First-principles data

BeO in P63/m (at 1.5 GPa) was studied in Tersoff (force field), where its volume equals 9 A^3/atom. In the lab, BeO (P63mc) at ambient pressure shows a volume of 6.90 Å³/atom (diffraction). ordered Ba$_{3}$Mg$_{0.5}$Zn$_{0.5}$O$_{4}$ in R32 was studied in r²SCAN, where its volume equals 19 A^3/atom.